Computed values

Task: estimate the DFT-HSE06 result for monoclinic CaLaAlHfO₆ (space group P2₁).
Answer: calculated band gap 6.6 eV

Task: estimate the DFT-HSE06 result for α-lithium iridate.
Answer: calculated band gap 1.5 eV
In the lab, it shows a band gap of 0.34 eV (optical conductivity onset).

Task: estimate the DFT-r2SCAN result for orthorhombic CaNd₂Ga₂O₇ (space group Cmc2₁) (remark: 4f levels left out).
Answer: calculated band gap 4.5 eV

Q: What does DFT-r2SCAN give for orthorhombic Ti₃Sn₉O₁₆ (space group C222)?
A: The calculated band gap is 1.3 eV.

Task: estimate the DFT-HSE06 result for monoclinic MgZnSi₂N₄ (space group Pc).
Answer: calculated band gap 5.0 eV

Q: What does DFT-HSE06 give for monoclinic InAlSi₂Se₄S₂ (space group C2)?
A: The calculated band gap is 2.1 eV.

Q: What does DFT-r2SCAN give for monoclinic SrTi₃O₇ (space group P2₁/m)?
A: The calculated band gap is 2.9 eV.

Q: What does DFT-HSE06 give for monoclinic LuSiO₂N (space group C2/c)?
A: The calculated band gap is 5.6 eV.

Task: estimate the DD-RSH-CAM with spin-orbit coupling result for tetragonal In₂GaAlP₄ (space group P4̄2c).
Answer: calculated band gap 2.3 eV
As measured, Al0.25Ga0.25In0.5P (alloy, F-43m) has a band gap of 2.25 eV (disordered alloy, at direct-indirect crossover composition).

Task: estimate the DFT-HSE06 result for graphite monofluoride (CF).
Answer: calculated band gap 4.7 eV
Experimentally, CF (fluorographene) has an optical gap of 3.8 eV (298 K, sheets dispersed in acetone, band-to-band emission peak, photoluminescence).

Q: What does DD-RSH-CAM with r²SCAN's spin-orbit coupling give for orthorhombic ordered Os₂Ge₀.₅Si₂.₅ (space group P2₁2₁2)?
A: The calculated band gap is 1.2 eV.

Q: What does TASK give for rhombohedral AgPaO₃ (space group R3̄c)?
A: The calculated band gap is 3.0 eV.

Q: What does DFT-HSE06 give for trigonal FeSn₂(CN)₆ (space group P3̄)?
A: The calculated band gap is 4.8 eV.

Task: estimate the DFT-r2SCAN result for cubic NbPtIn (space group F4̄3m).
Answer: calculated band gap 0.7 eV

Q: What does DFT-PBEsol give for triclinic Zr₂₄IrO₄₇ (space group P1)?
A: The calculated band gap is 0.4 eV.

Task: estimate the r²SCAN+rVV10 result for orthorhombic Ta₂Ni₁₀BiSe₃ (space group Amm2).
Answer: calculated band gap 0.0 eV